Calculated properties

Heusler LiAg2In (space group Fm-3m), ε_[111] = -1%, uniaxial / CHGNet 0.3.0 (machine-learned potential) / atomic volume 18.4 Å3/atom; vs experiment: unstrained LiAg2In (Fm-3m): volume = 17.72 Å³/atom (diffraction)
CoNi2Al3 (space group P4/mmm), under biaxial strain of -1% in the (001) plane / EAM (force field) / strain-induced change in total energy 1.489 meV/atom / average in-plane stress (tensile positive) -2.095 GPa
tungsten disulfide (WS2), sheet, -0.8% equibiaxial in-plane strain / r²SCAN / IP 5.87 eV
Pb2ZrSnO6 (space group I4mm), lattice fixed to that of Pb2ZrTiO6 / LAK / conduction-band effective mass 0.34 m_0
V2Se3Te, sheet, on the lattice of Mo2Se3Te / HSE (remark: doubtful: the run may have ended in a false, metastable or unconverged electronic or spin state) / electron affinity (EA) 4.71 eV
InGa3Se4 (space group P3m1), ε_biax = -1.5% in the (0001) plane, all other strains zero / SevenNet-l3i5+D3(BJ) (machine-learned potential) / lowest optical phonon frequency at Γ (imaginary shown as negative) 18.29 1/cm
Zr2S3Se (space group P3m1) / LDA / conduction-band effective mass 0.62 m_0
antimony telluride (Sb2Te3), sheet, +0.5% equibiaxial in-plane strain / LDA / calculated energy band gap 0.62 eV
BiPSe4 (space group Cmcm) / GGA-PBE / atomic volume 33.6 Å3/atom
Ti7C2N5 (space group C2/m), C2/m atomic arrangement with 48% mixed pairs / r²SCAN / DOS near E_F (about ±0.4 eV) 0.338 states/eV per atom
Ga3NPAs (space group Cm) / MACE-MPA-0 (machine-learned potential) / atomic volume 18.5 Å3/atom
ZrHfO4 (space group P-4m2), 9 GPa / PET-OMAD-S (machine-learned potential) / lowest optical phonon frequency at Γ (imaginary shown as negative) 131.7 1/cm
CdO (space group P63mc) / GGA-PBE / atomic volume 16.9 Å3/atom; vs experiment: CdO (Fm-3m): volume = 12.95 Å³/atom (diffraction)
GaAlAsSb (space group R3m), ε_[0001] = -1%, uniaxial / GGA-PBEsol / atomic volume 25.6 Å3/atom
Fe2IrNi (space group P4/mmm) / GGA-PBE / maximum atom-resolved spin moment 3.055 Bohr magnetons
rock salt titanium nitride / AM05 / elastic stiffness coefficient c44 167.7 GPa / Poisson's ratio (Hill) 0.231 / speed of sound (longitudinal, polycrystalline) 10.15 km s⁻¹ / shear sound speed (polycrystalline) 6.001 km s⁻¹ / Debye temperature Θ_D from the average sound velocity 940.9 K; vs experiment: C44 = 163 GPa (cubic), Poisson's ratio = 0.19 (polycrystal, 298 K), longitudinal speed of sound = 9.4 km/s (Brillouin scattering), transverse speed of sound = 5.72 km/s (Brillouin scattering), Debye temperature = 650 K
Mg2Br3I (space group P3m1) / GW (G0W0 from LDA) / calculated energy band gap 4.71 eV
GaIn2BN4 (space group Pmm2) / LDA (remark: doubtful: it includes the strain energy of another functional's geometry) / enthalpy of formation 0.08 eV/atom
Al5Sb4Bi (space group R3m) / PET-OMat-S (machine-learned potential) / Hill-averaged shear modulus G_H 27.00 GPa / Hill Young's modulus E_H 67.80 GPa / Poisson's ratio (Hill) 0.256 / speed of sound (longitudinal, polycrystalline) 4.287 km s⁻¹ / shear sound speed (polycrystalline) 2.457 km s⁻¹ / Debye temperature Θ_D from the average sound velocity 259.1 K
PbMgS2 (space group R3m), 6 GPa / PBE0@PBE / calculated E_g^dir 2.877 eV
ZnBiS (space group Pnma) / PET-OMat-S (machine-learned potential) / atomic volume 27.7 Å3/atom
PdPtGeSi (space group Pm), under biaxial strain of +1% in the (001) plane / GGA-PBEsol / lattice parameter a 5.699 Å / b 3.629 Å / lattice parameter c 6.016 Å / ρ_calc 10.74 g/cm³ / average distance from each atom to its closest neighbor 2.452 Å / shortest center-to-vertex distance in the Pt coordination polyhedron 2.421 Å
Sn2SeTe (space group Pmn2_1), lattice fixed to that of Ge2SeTe / r²SCAN / DOS near E_F (about ±0.2 eV) 0.058 states/eV per atom
Al2NP (space group P-4m2) / GGA-PBE / enthalpy of formation -0.78 eV/atom